crystal & space group & case & functional & remark & result & observed \\
\hline
Co$_{8}$Nb$_{3}$Ta & R3m, rhombohedral & -1% biaxial strain in the (0001) plane & PBE & - & DOS near E$_{F}$ (about ±0.4 eV) 1.529 states/eV per atom; spin polarization ratio near the Fermi energy -3.58 %; largest atomic spin magnetic moment 0.180 μ_B; E(ε) − E(0) 3.991 meV atom⁻¹; average in-plane normal stress (+ tensile, − compressive) -4.783 GPa & - \\
SnRb$_{2}$F$_{6}$ & P$\bar{3}$m1, trigonal & on the lattice of Rb2GeF6 & SCAN & doubtful & harmonic average of the effective mass of holes over crystal directions 5.783 mₑ & - \\
WTaSe$_{2}$Te$_{2}$ & P3m1, trigonal & - & rev-vdW-DF2 & - & average volume per atom 23.8 Å³ per atom & - \\
AlP & P6$_{3}$mc, hexagonal & on the lattice of AlAs & LDA & - & ε(0) 11.4 & unstrained AlP (F-43m): static permittivity = 9.8 (300 K) \\
Al$_{3}$Ga$_{3}$InN$_{7}$ & Cm, monoclinic & - & PBE & doubtful: it includes the strain energy of another functional's geometry & formation energy from the elements -0.67 eV/atom & - \\
InGaCu$_{2}$O$_{4}$ & P$\bar{3}$m1, trigonal & - & HSE06+D3(BJ)-ATM & - & calculated band gap 1.81 eV & - \\
cubic TiSrO$_{3}$ & - & - & r²SCAN & - & m$_{e}$* 0.60 mₑ & electron mass = 1.8 mₑ (roughly, a density-of-states mass, at light doping, below 9 K, from the electronic specific heat, on Nb-doped single crystals) \\
Si5GeP8 & Pm & - & r²SCAN & - & average P-site bond length (3 nearest neighbors) 2.259 Å & - \\
GaAlP2 & R3m & -1.2% biaxial strain in the (0001) plane & PBEsol & without LO-TO splitting & highest optical phonon frequency at Γ 455 cm^-1 & - \\
WHfN$_{2}$ & P$\bar{6}$m2, hexagonal & - & SevenNet-0 (machine-learned potential) & - & second-order elastic constant C$_{44}$ 52.28 GPa; ν (Hill average) 0.382; longitudinal sound velocity v$_{l}$ (polycrystalline) 4.944 km s⁻¹; transverse acoustic velocity v$_{T}$ in polycrystalline form 2.161 km s⁻¹; Debye temperature (elastic) 333.5 K & - \\
CdAu$_{2}$Ni$_{2}$Ge & P$\bar{6}$m2, hexagonal & on the lattice of Ni2Cu2CdGe & PBE & - & avg. NN distance r$_{NN}$ 2.497 Å; average Au-site bond length (14 nearest neighbors) 2.752 Å & - \\
orthorhombic PbCsBr$_{3}$ & Pnma, orthorhombic & - & LAK & - & calculated lowest direct bandgap 3.486 eV & - \\
altaite (PbTe) & - & - & PBE & - & ν (Hill average) 0.242; longitudinal sound velocity v$_{l}$ (polycrystalline) 2.996 km s⁻¹; transverse acoustic velocity v$_{T}$ in polycrystalline form 1.748 km s⁻¹; Debye temperature (elastic) 175.8 K & Poisson's ratio = 0.26, longitudinal speed of sound = 2910 m/s (rock-salt, ultrasonic), transverse speed of sound = 1600 m/s (NaCl type), Debye temperature = 125 K (cubic, single crystal) \\
wurtzite SiGe & P6$_{3}$mc, hexagonal & - & PBE & - & ρ 3.788 g/cm³; avg. NN distance r$_{NN}$ 2.425 Å; a 3.953 Å; c-axis lattice parameter 6.524 Å; minimum distance from Si to any other atom 2.425 Å & - \\
SnSSe & I212121 & - & PBE+D3(BJ) & - & lowest ω$_{opt}$(Γ) (< 0 if imaginary) 33.19 cm^-1 & - \\
InCuAgNi$_{3}$ & P$\bar{6}$m2, hexagonal & at 5 GPa & PBEsol & - & DOS near E$_{F}$ (about ±0.2 eV) 0.619 states/eV per atom & - \\